Simulation summary

wurtzite AlN [P63mc] (+1.6% uniaxial strain along [0001], other dimensions held) was studied in LDA, where its lowest optical phonon at the zone centre (negative if imaginary) equals 235.9 cm⁻¹.
Within PBE, NaS [F4̄3m] is found to have a density of states within about 0.2 eV of the Fermi level of 3.017 states/eV per atom, a mean Fermi velocity of 1.164 10⁵ m/s and an energy relative to the P-62m structure of 745.9 meV/atom.
Within PBE, AlGa₂N₃ [Cc] (-0.5% uniaxial strain along [100]) is found to have a hole mass (harmonic mean over directions) of 0.481 m_e, an energy relative to the unstrained cell of 0.233 meV/atom and a uniaxial stress, positive in tension of -1.304 GPa.
Within SevenNet-0 (machine-learned potential), RhNiCu [I4mm] is found to have an elastic constant C44 of 103.6 GPa, a Poisson's ratio (Hill average) of 0.360, a longitudinal speed of sound in a polycrystal of 5.585 km/s, a transverse speed of sound in a polycrystal of 2.610 km/s and an elastic Debye temperature of 377.6 K.
TaAsF [P3m1] (on the lattice of TaPF) was studied in PBE+D3(BJ), where its theoretical band gap equals 0.00 eV.
Within LDA, ZrNBr [Pmmn] (+1.6% biaxial strain in the (001) plane) is found to have a theoretical smallest direct gap of 1.588 eV.
ordered In₀.₅Al₀.₅N [P3m1] was studied in PBEsol (remark: without LO-TO splitting), where its highest zone-center phonon equals 754 cm-1.
Within LDA, ReSSe [R3m] is found to have a formation energy of -0.28 eV/atom.
Within rev-vdW-DF2, Sn₂Cd₂SSe₃ [Pm] (at 2 GPa) is found to have a density of states within about 0.2 eV of the Fermi level of 0.134 states/eV per atom.
Within PBEsol, ordered Sn₀.₅Si₀.₅C [P3m1] (-1.5% uniaxial strain along [1-100]) is found to have an electron effective mass of 0.39 m_e.
When unstrained BaTiO3 (P4mm) is measured, the highest zone-centre phonon is 519 cm⁻¹ (polycrystal, Raman). Within PET-OMAD-S (machine-learned potential), tetragonal BaTiO₃ (+2.4% biaxial strain in the (100) plane, other dimensions held) (remark: without LO-TO splitting) is found to have a highest zone-center phonon of 560 cm-1.
PbSnO₂ [Pma2] (+2% biaxial strain in the (001) plane) was studied in rev-vdW-DF2, where its longest distance from Sn to its first shell of neighbours equals 2.452 Å and its strain normal to the (001) plane equals -0.789 %.